Computed values

Bi4Ni4O11 (Pnma, No. 62) | r2SCAN+U | cell volume per atom: 13 Å^3/atom
La3VO7 (Cm) | r2SCAN | cell volume per atom: 15 Å^3/atom
NaTaSi2N4 (P63/mmc, No. 194) | r2SCAN | cell volume per atom: 11 Å^3/atom
Sr2SiSb4 (I-42d, No. 122) | r2SCAN | cell volume per atom: 34 Å^3/atom
Na5Li2Te2 (P4/nmm, No. 129) | r2SCAN | cell volume per atom: 30 Å^3/atom
Pb2NiTeO6 (C2/m, No. 12) | HSE06 | cell volume per atom: 13 Å^3/atom
GaGeAsTe (R3m, No. 160) | r2SCAN+rVV10 | cell volume per atom: 27 Å^3/atom
Co2AlRh3S8 (R3m, No. 160) | r2SCAN+rVV10 | cell volume per atom: 17 Å^3/atom
BiNOF6 (P-1, No. 2), treated as non-magnetic | r2SCAN+rVV10 | cell volume per atom: 14 Å^3/atom
DyGaSn (Cmcm, No. 63) | r2SCAN | cell volume per atom: 24 Å^3/atom
LiDy6VO12 (Cm, No. 8) | r2SCAN | cell volume per atom: 13 Å^3/atom
Sc2Hf3GaSb3 (P63/mcm, No. 193) | r2SCAN+rVV10 | cell volume per atom: 20 Å^3/atom
CaLa2CeN4 (C2/m, No. 12) | r2SCAN | cell volume per atom: 17 Å^3/atom
TiTaRu4AlSi (P4/mmm, No. 123) | HSE06 | cell volume per atom: 14 Å^3/atom
Cs5SiBiAs2 (Pnma, No. 62) | r2SCAN | cell volume per atom: 44 Å^3/atom
zinc-blende ZnS (F-43m) | r2SCAN | cell volume per atom: 20 Å^3/atom [experiment: volume 19.78 Å³/atom (diffraction)]
Rb2CuVO4 (Pmn21, No. 31) | HSE06 | cell volume per atom: 24 Å^3/atom
Li2InGa2Si2As (P3m1) | r2SCAN+rVV10 | cell volume per atom: 19 Å^3/atom
Ge3N4 (P-43m, No. 215) | r2SCAN | cell volume per atom: 12 Å^3/atom
DyCuAu (I4mm, No. 107) | PBEsol | cell volume per atom: 19 Å^3/atom
Tl5SrTiVS8 (P2, No. 3) | r2SCAN+rVV10 | cell volume per atom: 26 Å^3/atom
Cu3Al (I4/mmm) | r2SCAN | cell volume per atom: 12 Å^3/atom
Cu2HgSiTe2S2 (C2, No. 5) | r2SCAN | cell volume per atom: 23 Å^3/atom
KInP (C2/m) | r2SCAN+rVV10 | cell volume per atom: 29 Å^3/atom